Calculated properties

Crystal	Symmetry	System	Method	Result	experiment
cinnabar mercuric telluride	-	temperature: 300, bands: hse06, carriers: holes, doping: 19	AMSET without the carriers' screening of phonons (r²SCAN's bands fitted to HSE06's, with spin-orbit coupling)	p-type carrier mobility at 300 K computed with AMSET 13 cm²/(V s); AMSET hole mobility along the second-best axis at 300 K 14 cm²/(V s); fraction of hole scattering due to polar phonons in the pure crystal at 300 K 94 %; inverse hole lifetime due to polar phonons in the impurity-free crystal at 300 K 118.2 per ps; μh (p = 10¹⁹ cm⁻³, 300 K, AMSET) 13 cm²/(V s); AMSET-predicted p-type electrical conductivity at a carrier density of 10¹⁹ cm⁻³ and T = 300 K 21 S/cm	HgTe (F-43m): hole mobility = 350 cm²/(V s) (298 K)
rhombohedral ordered Ba0.2Ca0.8Se	#166	temperature: 300, bands: hse06, carriers: holes, doping: 19	AMSET (r²SCAN's bands fitted to HSE06's, with spin-orbit coupling)	p-type carrier mobility at 300 K computed with AMSET 20 cm²/(V s); AMSET hole mobility along the second-best axis at 300 K 17 cm²/(V s); fraction of hole scattering due to polar phonons in the pure crystal at 300 K 99 %; inverse hole lifetime due to polar phonons in the impurity-free crystal at 300 K 128.1 per ps; μh (p = 10¹⁹ cm⁻³, 300 K, AMSET) 37 cm²/(V s); AMSET-predicted p-type electrical conductivity at a carrier density of 10¹⁹ cm⁻³ and T = 300 K 60 S/cm	-
Ba2PI	R-3m	temperature: 300, bands: hse06, carriers: holes, doping: 19	AMSET without the carriers' screening of phonons (r²SCAN's bands fitted to HSE06's, with spin-orbit coupling)	p-type carrier mobility at 300 K computed with AMSET 1 cm²/(V s); AMSET hole mobility along the second-best axis at 300 K 1 cm²/(V s); fraction of hole scattering due to polar phonons in the pure crystal at 300 K 96 %; inverse hole lifetime due to polar phonons in the impurity-free crystal at 300 K 329.8 per ps; μh (p = 10¹⁹ cm⁻³, 300 K, AMSET) 1 cm²/(V s); AMSET-predicted p-type electrical conductivity at a carrier density of 10¹⁹ cm⁻³ and T = 300 K 2 S/cm	-
CdAsP	Pna21	temperature: 300, bands: hse06, carriers: holes, doping: 19	AMSET without the carriers' screening of phonons (r²SCAN's bands fitted to HSE06's, with spin-orbit coupling)	p-type carrier mobility at 300 K computed with AMSET 133 cm²/(V s); AMSET hole mobility along the second-best axis at 300 K 140 cm²/(V s); fraction of hole scattering due to polar phonons in the pure crystal at 300 K 93 %; inverse hole lifetime due to polar phonons in the impurity-free crystal at 300 K 26.1 per ps; μh (p = 10¹⁹ cm⁻³, 300 K, AMSET) 87 cm²/(V s); AMSET-predicted p-type electrical conductivity at a carrier density of 10¹⁹ cm⁻³ and T = 300 K 139 S/cm	-
NaCaHgBi	F-43m	temperature: 300, carriers: holes, doping: 19	AMSET, without screening, in r²SCAN with spin-orbit coupling	p-type carrier mobility at 300 K computed with AMSET 639 cm²/(V s); Seebeck coefficient calculated with AMSET at 300 K and a hole concentration of 10¹⁹ cm⁻³ 253 uV/K	-
cubic ordered Ga0.25Al0.75Sb	#215	-	AMSET without the carriers' screening of phonons (r²SCAN's bands fitted to HSE06's, with spin-orbit coupling)	p-type carrier mobility at 300 K computed with AMSET 473 cm²/(V s); p-type PF_max (AMSET, 300 K) 17.2 μW/(cm K²); Seebeck coefficient calculated with AMSET at 300 K and a hole concentration of 10¹⁹ cm⁻³ 238 uV/K; peak p-type ZT at 300 K with an assumed lattice thermal conductivity 0.41; AMSET hole mobility along the second-best axis at 300 K 473 cm²/(V s); inverse hole lifetime due to polar phonons in the impurity-free crystal at 300 K 8.0 per ps	-
CdAs2	Aea2	temperature: 300, bands: hse06, carriers: holes, doping: 19	AMSET without the carriers' screening of phonons (r²SCAN's bands fitted to HSE06's, with spin-orbit coupling)	p-type carrier mobility at 300 K computed with AMSET 66 cm²/(V s); AMSET hole mobility along the second-best axis at 300 K 65 cm²/(V s); fraction of hole scattering due to polar phonons in the pure crystal at 300 K 96 %; inverse hole lifetime due to polar phonons in the impurity-free crystal at 300 K 31.9 per ps; μh (p = 10¹⁹ cm⁻³, 300 K, AMSET) 36 cm²/(V s); AMSET-predicted p-type electrical conductivity at a carrier density of 10¹⁹ cm⁻³ and T = 300 K 58 S/cm	CdAs2 (I4122): hole mobility = 100 cm²/(V s) (300 K)
zincblende gallium(III) phosphide	-	temperature: 300, bands: hse06, carriers: holes, doping: 19	AMSET (r²SCAN's bands fitted to HSE06's, with spin-orbit coupling)	p-type carrier mobility at 300 K computed with AMSET 270 cm²/(V s); AMSET hole mobility along the second-best axis at 300 K 270 cm²/(V s); fraction of hole scattering due to polar phonons in the pure crystal at 300 K 81 %; inverse hole lifetime due to polar phonons in the impurity-free crystal at 300 K 11.3 per ps; μh (p = 10¹⁹ cm⁻³, 300 K, AMSET) 117 cm²/(V s); AMSET-predicted p-type electrical conductivity at a carrier density of 10¹⁹ cm⁻³ and T = 300 K 187 S/cm	hole mobility = 150 cm²/(V s) (300 K, handbook's upper value for pure samples)
SrCaAuSb	P4/nmm	temperature: 300, bands: hse06, carriers: holes, doping: 19	AMSET without the carriers' screening of phonons (r²SCAN's bands fitted to HSE06's, with spin-orbit coupling)	p-type carrier mobility at 300 K computed with AMSET 313 cm²/(V s); AMSET hole mobility along the second-best axis at 300 K 334 cm²/(V s); fraction of hole scattering due to polar phonons in the pure crystal at 300 K 88 %; inverse hole lifetime due to polar phonons in the impurity-free crystal at 300 K 19.1 per ps; μh (p = 10¹⁹ cm⁻³, 300 K, AMSET) 241 cm²/(V s); AMSET-predicted p-type electrical conductivity at a carrier density of 10¹⁹ cm⁻³ and T = 300 K 386 S/cm	-
monoclinic Ag2HgP8	#14	temperature: 300, bands: hse06, carriers: holes, doping: 19	AMSET without the carriers' screening of phonons (r²SCAN's bands fitted to HSE06's, with spin-orbit coupling)	p-type carrier mobility at 300 K computed with AMSET 42 cm²/(V s); AMSET hole mobility along the second-best axis at 300 K 29 cm²/(V s); fraction of hole scattering due to polar phonons in the pure crystal at 300 K 98 %; inverse hole lifetime due to polar phonons in the impurity-free crystal at 300 K 69.7 per ps; μh (p = 10¹⁹ cm⁻³, 300 K, AMSET) 38 cm²/(V s); AMSET-predicted p-type electrical conductivity at a carrier density of 10¹⁹ cm⁻³ and T = 300 K 61 S/cm	-
cubic LiNbTcBi	#216	temperature: 300, bands: hse06, carriers: holes, doping: 19	AMSET without the carriers' screening of phonons (r²SCAN's bands fitted to HSE06's, with spin-orbit coupling)	p-type carrier mobility at 300 K computed with AMSET 174 cm²/(V s); AMSET hole mobility along the second-best axis at 300 K 174 cm²/(V s); fraction of hole scattering due to polar phonons in the pure crystal at 300 K 75 %; inverse hole lifetime due to polar phonons in the impurity-free crystal at 300 K 16.4 per ps; μh (p = 10¹⁹ cm⁻³, 300 K, AMSET) 151 cm²/(V s); AMSET-predicted p-type electrical conductivity at a carrier density of 10¹⁹ cm⁻³ and T = 300 K 243 S/cm	-
rocksalt lead(II) telluride	-	temperature: 300, bands: hse06, carriers: holes, doping: 19	AMSET without the carriers' screening of phonons (r²SCAN's bands fitted to HSE06's, with spin-orbit coupling)	p-type carrier mobility at 300 K computed with AMSET 854 cm²/(V s); AMSET hole mobility along the second-best axis at 300 K 854 cm²/(V s); fraction of hole scattering due to polar phonons in the pure crystal at 300 K 96 %; inverse hole lifetime due to polar phonons in the impurity-free crystal at 300 K 32.0 per ps; μh (p = 10¹⁹ cm⁻³, 300 K, AMSET) 575 cm²/(V s); AMSET-predicted p-type electrical conductivity at a carrier density of 10¹⁹ cm⁻³ and T = 300 K 921 S/cm	hole mobility = 840 cm²/(V s) (rock salt, 300 K)
HgZnSeS	R3m	-	AMSET without the carriers' screening of phonons (r²SCAN's bands fitted to HSE06's, with spin-orbit coupling)	p-type carrier mobility at 300 K computed with AMSET 25 cm²/(V s); p-type PF_max (AMSET, 300 K) 6.5 μW/(cm K²); Seebeck coefficient calculated with AMSET at 300 K and a hole concentration of 10¹⁹ cm⁻³ 309 uV/K; peak p-type ZT at 300 K with an assumed lattice thermal conductivity 0.16; AMSET hole mobility along the second-best axis at 300 K 31 cm²/(V s); inverse hole lifetime due to polar phonons in the impurity-free crystal at 300 K 97.2 per ps	-
rhombohedral Li4BaSe3	#166	temperature: 300, bands: hse06, carriers: holes, doping: 19	AMSET (r²SCAN's bands fitted to HSE06's, with spin-orbit coupling)	p-type carrier mobility at 300 K computed with AMSET 12 cm²/(V s); AMSET hole mobility along the second-best axis at 300 K 14 cm²/(V s); fraction of hole scattering due to polar phonons in the pure crystal at 300 K 97 %; inverse hole lifetime due to polar phonons in the impurity-free crystal at 300 K 153.8 per ps; μh (p = 10¹⁹ cm⁻³, 300 K, AMSET) 18 cm²/(V s); AMSET-predicted p-type electrical conductivity at a carrier density of 10¹⁹ cm⁻³ and T = 300 K 30 S/cm	-
CaAl2Si2-type BaMg2As2	-	temperature: 300, bands: hse06, carriers: holes, doping: 19	AMSET without the carriers' screening of phonons (r²SCAN's bands fitted to HSE06's, with spin-orbit coupling)	p-type carrier mobility at 300 K computed with AMSET 33 cm²/(V s); AMSET hole mobility along the second-best axis at 300 K 38 cm²/(V s); fraction of hole scattering due to polar phonons in the pure crystal at 300 K 98 %; inverse hole lifetime due to polar phonons in the impurity-free crystal at 300 K 86.7 per ps; μh (p = 10¹⁹ cm⁻³, 300 K, AMSET) 25 cm²/(V s); AMSET-predicted p-type electrical conductivity at a carrier density of 10¹⁹ cm⁻³ and T = 300 K 41 S/cm	-
monoclinic RuInGa2	#14	temperature: 300, bands: hse06, carriers: holes, doping: 19	AMSET without the carriers' screening of phonons (r²SCAN's bands fitted to HSE06's, with spin-orbit coupling)	p-type carrier mobility at 300 K computed with AMSET 242 cm²/(V s); AMSET hole mobility along the second-best axis at 300 K 210 cm²/(V s); fraction of hole scattering due to polar phonons in the pure crystal at 300 K 97 %; inverse hole lifetime due to polar phonons in the impurity-free crystal at 300 K 18.1 per ps; μh (p = 10¹⁹ cm⁻³, 300 K, AMSET) 173 cm²/(V s); AMSET-predicted p-type electrical conductivity at a carrier density of 10¹⁹ cm⁻³ and T = 300 K 278 S/cm	-
rhombohedral AgScSe2	#166	temperature: 300, bands: hse06, carriers: holes, doping: 19	AMSET without the carriers' screening of phonons (r²SCAN's bands fitted to HSE06's, with spin-orbit coupling)	p-type carrier mobility at 300 K computed with AMSET 78 cm²/(V s); AMSET hole mobility along the second-best axis at 300 K 101 cm²/(V s); fraction of hole scattering due to polar phonons in the pure crystal at 300 K 98 %; inverse hole lifetime due to polar phonons in the impurity-free crystal at 300 K 69.5 per ps; μh (p = 10¹⁹ cm⁻³, 300 K, AMSET) 58 cm²/(V s); AMSET-predicted p-type electrical conductivity at a carrier density of 10¹⁹ cm⁻³ and T = 300 K 93 S/cm	-
PbS5	P21/m	temperature: 300, bands: hse06, carriers: holes, doping: 19	AMSET (r²SCAN's bands fitted to HSE06's, with spin-orbit coupling)	p-type carrier mobility at 300 K computed with AMSET 50 cm²/(V s); AMSET hole mobility along the second-best axis at 300 K 32 cm²/(V s); fraction of hole scattering due to polar phonons in the pure crystal at 300 K 99 %; inverse hole lifetime due to polar phonons in the impurity-free crystal at 300 K 75.0 per ps; μh (p = 10¹⁹ cm⁻³, 300 K, AMSET) 64 cm²/(V s); AMSET-predicted p-type electrical conductivity at a carrier density of 10¹⁹ cm⁻³ and T = 300 K 103 S/cm	-
chalcopyrite zinc germanium nitride	-	temperature: 300, bands: hse06, carriers: holes, doping: 19	AMSET (r²SCAN's bands fitted to HSE06's, with spin-orbit coupling)	p-type carrier mobility at 300 K computed with AMSET 134 cm²/(V s); AMSET hole mobility along the second-best axis at 300 K 108 cm²/(V s); fraction of hole scattering due to polar phonons in the pure crystal at 300 K 87 %; inverse hole lifetime due to polar phonons in the impurity-free crystal at 300 K 13.4 per ps; μh (p = 10¹⁹ cm⁻³, 300 K, AMSET) 49 cm²/(V s); AMSET-predicted p-type electrical conductivity at a carrier density of 10¹⁹ cm⁻³ and T = 300 K 79 S/cm	-
cubic ordered CdTe0.875Se0.125	#216	-	AMSET without the carriers' screening of phonons (r²SCAN's bands fitted to HSE06's, with spin-orbit coupling)	p-type carrier mobility at 300 K computed with AMSET 48 cm²/(V s); p-type PF_max (AMSET, 300 K) 6.5 μW/(cm K²); Seebeck coefficient calculated with AMSET at 300 K and a hole concentration of 10¹⁹ cm⁻³ 277 uV/K; peak p-type ZT at 300 K with an assumed lattice thermal conductivity 0.17; AMSET hole mobility along the second-best axis at 300 K 48 cm²/(V s); inverse hole lifetime due to polar phonons in the impurity-free crystal at 300 K 63.2 per ps	-